Computed values

| Formula | Case | Functional | Density of states within about 0.2 eV of the Fermi level [states/eV per atom] | Melting point [K] | measured |
|---|---|---|---|---|---|
| D023 zirconium trialuminide | at 2 GPa | r2SCAN meta-GGA | 0.247 | 2005 | ZrAl3 (I4/mmm) at ambient pressure: melting point = 1850 K (roughly) |